{"compound": "NaBaF3", "space_group": "Pm-3m, No. 221", "method": "PET-MAD-S 1.6 (machine-learned potential)", "G_H [GPa]": 39.57, "VRH-averaged elastic modulus E [GPa]": 97.97, "elastic stiffness coefficient c11 [GPa]": 157.9, "elastic stiffness coefficient c12 [GPa]": 14.52, "elastic stiffness coefficient c44 [GPa]": 25.98, "polycrystalline Poisson's ratio ν (Hill average)": 0.238}
{"compound": "Li2AgIn", "space_group": "F-43m, No. 216", "method": "vdW-DF-C09", "computed E_g [eV]": 0.00}
{"compound": "InAlAsSb", "space_group": "Pmm2, No. 25", "system": "at 2 GPa", "method": "PET-OMAD-S (machine-learned potential)", "atomic volume [A^3/atom]": 21.8}
{"compound": "Os4GeSi3", "space_group": "R3", "system": "-1.5% biaxial strain in the (11-20) plane", "method": "GGA-PBE", "remark": "doubtful", "effective mass of electrons [m₀]": 1.20}
{"compound": "In2Ga3AlN6", "space_group": "Cm, No. 8", "method": "SevenNet-l3i5 (machine-learned potential)", "enthalpy of formation [eV atom⁻¹]": -0.42}
{"compound": "cesium hexaiodostannate(IV) double perovskite", "system": "+2% uniaxial strain along [111]", "method": "PET-OMat-S (machine-learned potential)", "atomic volume [A^3/atom]": 49.4, "lab value": "unstrained Cs2SnI6 (Fm-3m): volume 43.67 Å³/atom (293 K, diffraction)"}
{"compound": "ordered Mg0.5Zn0.5F2", "space_group": "Cmmm, No. 65", "method": "revPBE", "atomic volume [A^3/atom]": 12.2}
{"compound": "GaAlO3", "space_group": "Cm, No. 8", "system": "-4.5% biaxial strain in the (001) plane", "method": "GGA-PBE", "remark": "doubtful", "hole effective mass (harmonic mean over directions) [m₀]": 2.521}
{"compound": "Bi2TiCoO6", "space_group": "Fm-3m, No. 225", "method": "SevenNet-l3i5 (machine-learned potential)", "remark": "without LO-TO splitting", "ω_max(Γ) [cm⁻¹]": 755}
{"compound": "YFe2", "space_group": "P63/mmc", "system": "+0.75% biaxial strain in the (0001) plane", "method": "SevenNet-l3i5 (machine-learned potential)", "atomic volume [A^3/atom]": 16.4}
{"compound": "SiO2", "space_group": "P6222", "system": "-3% biaxial strain in the (10-10) plane", "method": "non-SCC DFTB (tight binding)", "atomic volume [A^3/atom]": 12.7, "lab value": "unstrained SiO2 (P6222): volume 13.23 Å³/atom (diffraction)"}
{"compound": "Ta2NbAl9", "space_group": "Fmmm", "system": "+0.8% uniaxial strain along [001]", "method": "GGA-PBEsol", "density of states N(E) averaged over approximately E_F ± 0.4 eV [states/eV per atom]": 0.185, "strain energy [meV per atom]": 0.945, "uniaxial stress σ (positive in tension) [GPa]": 2.348}
{"compound": "tetragonal BaTiO3", "space_group": "P4mm", "method": "GGA-PBE", "enthalpy of formation [eV atom⁻¹]": -3.10, "lab value": "formation enthalpy -1659.8 kJ/mol (298 K)"}
{"compound": "lead zirconate titanate 50/50", "space_group": "P4/mmm, No. 123", "method": "r²SCAN", "enthalpy of formation [eV atom⁻¹]": -2.58}
{"compound": "WC-type niobium(III) nitride", "space_group": "P-6m2, No. 187", "system": "at 8 GPa", "method": "GGA-PBEsol", "density of states N(E) averaged over approximately E_F ± 0.2 eV [states/eV per atom]": 0.118}
{"compound": "potassium wolframate", "space_group": "C2/m, No. 12", "method": "PBE0@PBE", "computed E_g [eV]": 6.99}
{"compound": "SnBr4", "space_group": "P21/c", "method": "rev-vdW-DF2", "effective mass of electrons [m₀]": 0.60}
{"compound": "ordered MoS1.5Se0.5", "system": "sheet, +0.5% biaxial strain in its plane", "method": "GFN1-xTB (tight binding)", "hole effective mass (harmonic mean over directions) [m₀]": 1.259, "strain energy [meV per atom]": 0.515, "avg. in-plane σ_2D (tension > 0) [N/m]": 0.515}
{"compound": "BaCaTi2O6", "space_group": "P4/mmm, No. 123", "method": "MACE-MPA-0+D3(BJ) (machine-learned potential)", "enthalpy of formation [eV atom⁻¹]": -3.32}
{"compound": "hexagonal NiSe", "space_group": "P63/mmc", "system": "-1% biaxial strain in the (0001) plane", "method": "GGA-PBEsol", "atomic volume [A^3/atom]": 14.6, "lab value": "unstrained NiSe (P63/mmc): volume 15.55 Å³/atom (diffraction)"}
{"compound": "BaZrPI", "space_group": "R3m, No. 160", "method": "AM05", "remark": "doubtful", "density of states N(E) averaged over approximately E_F ± 0.2 eV [states/eV per atom]": 0.370}
{"compound": "LaCuOSe", "space_group": "P4/nmm", "method": "r2SCANh", "computed E_g [eV]": 2.67, "lab value": "band gap 2.8 eV (powder, diffuse reflectance absorption edge)"}
{"compound": "NiCdBi8", "space_group": "C222, No. 21", "method": "revPBE", "atomic volume [A^3/atom]": 31.3}
{"compound": "TaVO5", "space_group": "Pm, No. 6", "method": "GGA-PBE", "hole effective mass (harmonic mean over directions) [m₀]": 1.990}